{"formula": "rock-salt BaTe", "sg": "Fm-3m", "case": "-1.5% biaxial strain in the (110) plane", "xc": "GW (G0W0@PBE)", "calculated band gap [eV]": 2.42}
{"formula": "Ti2TaMoNb2C6", "sg": "C2", "case": "-1.5% biaxial strain in the (001) plane, other dimensions held", "xc": "HSE", "calculated band gap [eV]": 0.00}
{"formula": "stannite-type Cu2ZnGeSe4", "case": "+2% biaxial strain in the (001) plane, other dimensions held", "xc": "LDA", "calculated band gap [eV]": 0.00, "experiment": "unstrained Cu2ZnGeSe4 (phase not stated): band gap 1.63 eV (direct)"}
{"formula": "CsAuZnSe2", "sg": "Cmme", "xc": "HSE12", "calculated band gap [eV]": 3.05}
{"formula": "ordered Ga0.5Al0.5N", "sg": "R3m", "case": "+2% biaxial strain in the (10-10) plane, other dimensions held", "xc": "HSE", "calculated band gap [eV]": 3.51}
{"formula": "C2Si3", "sg": "C2/m", "xc": "HSE12s", "calculated band gap [eV]": 0.00}
{"formula": "VNb", "sg": "P4/nmm", "xc": "WC", "calculated band gap [eV]": 0.00}
{"formula": "BiCrO3", "sg": "R3c", "xc": "vdW-DF-cx", "calculated band gap [eV]": 1.38, "experiment": "BiCrO3 (C2/c): band gap 2.7 eV (approximate value)"}
{"formula": "GaAlNAs", "sg": "P2221", "case": "-1% biaxial strain in the (010) plane", "xc": "HSE", "calculated band gap [eV]": 0.00}
{"formula": "BeZn3Te4", "sg": "P-43m", "xc": "HSE", "calculated band gap [eV]": 2.74}
{"formula": "Sc2ZrTiAg8", "sg": "I4/mmm", "xc": "PBEsol+SOC", "calculated band gap [eV]": 0.00}
{"formula": "Ir2SnGeSe8", "sg": "P-1", "xc": "LDA", "calculated band gap [eV]": 0.00}
{"formula": "KSr2O6I", "sg": "R-3", "case": "-0.75% biaxial strain in the (11-20) plane", "xc": "HSE", "calculated band gap [eV]": 4.72}
{"formula": "Ta2GaC MAX phase", "case": "-1.2% biaxial strain in the (0001) plane", "xc": "WC", "calculated band gap [eV]": 0.00}
{"formula": "AgNCO", "sg": "Cmcm", "case": "+1% biaxial strain in the (100) plane", "xc": "HSE06+D3", "remark": "doubtful: it relaxed to a cell whose proportions differ from the given one's by over 8%", "calculated band gap [eV]": 3.52, "experiment": "unstrained AgNCO (Cmcm): optical gap 4.0 eV (optical)"}
{"formula": "CuAu-ordered CuAlSe2", "sg": "P-4m2", "xc": "rev-vdW-DF2", "calculated band gap [eV]": 1.06, "experiment": "CuAlSe2 (I-42d): band gap 2.72 eV (298 K, direct)"}
{"formula": "In2TiF6", "sg": "C2/m", "case": "+4.5% shear strain between [001] and [010]", "xc": "SCAN+rVV10", "calculated band gap [eV]": 1.65}
{"formula": "CdZn4Te4S", "sg": "I-4", "xc": "HSE", "calculated band gap [eV]": 2.04}
{"formula": "Cd3PBr2Cl", "sg": "Pm", "xc": "sX-LDA", "calculated band gap [eV]": 1.66}
{"formula": "Ti2CuAl", "sg": "Amm2", "xc": "r²SCAN", "calculated band gap [eV]": 0.00}
{"formula": "Na2MgCl4", "sg": "Cmmm", "xc": "WC", "calculated band gap [eV]": 5.23}
{"formula": "CuInAl3GaO8", "sg": "R3m", "case": "-1.5% biaxial strain in the (0001) plane, other dimensions held", "xc": "M06", "calculated band gap [eV]": 2.40}
{"formula": "MgAg2SiS4", "sg": "I-42m", "case": "at 2 GPa", "xc": "HSE", "calculated band gap [eV]": 2.77}
{"formula": "RuAgBi2O6", "sg": "R3", "xc": "HSE", "remark": "doubtful", "calculated band gap [eV]": 1.50}